Crystal, Space group, Case, Theory, Remark, Result, experiment
SnCdSbAs, Cc, -, r2SCAN+rVV10, -, density ρ 5.72 g/cc; E_compound − E_competing phases 9 meV atom⁻¹; atomisation energy per atom 2.77 eV per atom; electronic density of states at the Fermi level N(EF) 0.00 per eV per atom, -
Sc₂Zr₅O₁₃ (scandium zirconium oxide), R3, -, r²SCAN, -, volume per atom 11 A^3/atom, -
intermetallic Sc₄AgIn₃, Im3̄m, -, r²SCAN, -, volume per atom 22 A^3/atom, -
strontium thioindate (SrIn₂S₄), Pnma, -, r2SCAN+rVV10, -, volume per atom 22 A^3/atom, SrIn2S4 (Fddd): volume = 25.66 Å³/atom (diffraction)
Chevrel-phase Mo₃Se₄, -, -, PBEsol, -, volume per atom 21 A^3/atom, volume = 21.06 Å³/atom (diffraction)
BaBiSe₃ (barium bismuth selenide), P2₁2₁2₁, -, "HSE06 with spin-orbit coupling where it matters, at 300 K", -, HSE06 density-of-states hole mass mdh 1.53 m₀, -
Ti₂CS, P6₃/mmc, -, r2SCAN+rVV10, -, E_f -1.5 eV per atom, -
HgAg₂GeSe₂S₂(100) surface, C2, -, r²SCAN, -, surface energy σ 0.2 J/m², -
hcp elemental cadmium, -, -, r2SCAN+rVV10, -, volume per atom 21 A^3/atom, volume = 21.59 Å³/atom (diffraction)
intermetallic Y₂ReAl₃(011̄2) surface, R3̄m, -, r2SCAN+rVV10, -, surface energy σ 1.8 J/m², -
tricalcium orthophosphate (Ca₃(PO₄)₂), R3̄m, -, r²SCAN, -, modulus of elasticity in shear 49 GPa; Young's modulus (Y) 129 GPa, "Ca3(PO4)2 (hexagonal, R3c): Young's modulus = 100 GPa (ceramic)"
Ru₃Ge (ruthenium germanide), P4/mmm, -, PBEsol, -, incompressibility 288 GPa, -
Mo₇Nb₈SbO₃₂, Fmm2, -, HSE06, -, E_f -2.2 eV per atom, -
SrBiVO₅ (strontium bismuth vanadium oxide), P1̄, -, r2SCAN+U, -, volume per atom 16 A^3/atom, -
bixbyite diindium trioxide, Ia3̄, Liᵢ center, "the study of a defect (r2SCAN, against HSE06's band edges)", -, mid-gap defect formation energy in the most favourable chemical-potential limit -0.76 eV; interstitial E_f at EF = Eg/2 (elemental chemical potential) -2.40 eV, -
Li₁₂Na₃RbGe₄O₁₆(101) surface, I4/m, -, r²SCAN, may be polar, surface energy σ 0.8 J/m², -